Crystal	Space group	System	Method	Remark	Result	experiment
SiC	R-3m, #166	-1.6% axial strain in the [11-20] direction	SevenNet-l3i5 (machine-learned potential)	-	lowest q = 0 optical phonon frequency ν_opt (minus sign if imaginary) 229.4 1/cm	-
rutile SnO2	-	(001) in-plane biaxial strain of +2%	SCAN	-	atomic volume 12.4 Å3/atom	unstrained SnO2 (P42/mnm): volume 11.92 Å³/atom (diffraction)
CuFeSn2O6	R3, #146	-	GGA-PBE	-	maximum local spin moment 3.674 μ_B	-
wurtzite LiI	-	-	GGA-PBE	without LO-TO splitting	highest phonon wavenumber at q = 0 (without LO–TO splitting) 307 1/cm	LiI (Fm-3m): highest zone-centre phonon 144 cm⁻¹ (film, far-infrared transmission)
BaSrHf2S6	P-6m2, #187	in the BaSrV2S6 lattice	GGA-PBE	-	average distance from each atom to its closest neighbor 2.659 Å; average nearest-neighbor distance at the 6-coordinate Hf site 2.492 Å	-
Mg2CuPAs	P3m1	-	PET-OMAD-S (machine-learned potential)	-	atomic volume 18.1 Å3/atom	-
Mn3GaN	Pm-3m, #221	(001) in-plane biaxial strain of +1%	MACE-MPA-0 (machine-learned potential)	-	atomic volume 11.1 Å3/atom	unstrained Mn3GaN (Pm-3m): volume 11.85 Å³/atom (diffraction)
TiO2	P6222, #180	(10-10) in-plane biaxial strain of -2%	GGA-PBE	-	strain-induced change in total energy 4.674 meV atom⁻¹; average of the two in-plane principal stresses (tension taken as positive) -1.715 GPa	-